First-principles data

Crystal, Symmetry, System, Functional, Remark, ΔHf [eV atom⁻¹], experiment
Ni3Au3InSn, No. 25, -, DFT-PBEsol, -, 0.15, -
Ru6GeAs, R-3m, -, LAK, doubtful: it includes the strain energy of another functional's geometry, 0.17, -
Pb2CGe, P-4m2, -, PET-OMat-S (machine-learned potential), -, 0.96, -
Pb2In2O5, No. 46, -, SevenNet-l3i5 (machine-learned potential), -, -1.27, -
CeOSe, F-43m, -, r²SCAN+D3(BJ), -, -2.05, -
Zr3C2, P63/mmc, -, DFT-PBE, -, -0.78, -
CoPd2NiGe4, No. 6, -, LAK, doubtful: it includes the strain energy of another functional's geometry, -0.04, -
ordered In0.5Ga0.5Sb, No. 166, -, PBE+D4, doubtful: it includes the strain energy of another functional's geometry, 0.02, -
titanium(III) chloride, -, two-dimensional structure, DFT-r2SCAN, -, -1.89, -
ScAlCO, R-3m, -, LAK, doubtful: it includes the strain energy of another functional's geometry, -1.93, -
Al2CS, No. 160, -, PET-OMAD-S (machine-learned potential), -, -0.45, -
stannous oxide, No. 31, -, vdW-DF-cx, doubtful: it relaxed to a cell whose proportions differ from the given one's by over 8%, -1.32, "SnO (P4/nmm): formation enthalpy = -285.8 kJ/mol (298 K, Barin thermochemical tables)"